Simulation summary

Within GFN1-xTB (tight binding), WMoS4 in P-6m2 (+0.5% biaxial strain in the (0001) plane) (remark: doubtful: it relaxed to a cell whose proportions differ from the given one's by over 8%) is found to have a computed band gap of 0.83 eV. Experiment gives unstrained WMoS4 (alloy, P63/mmc) a band gap of 1.4 eV (photoluminescence at ambient conditions).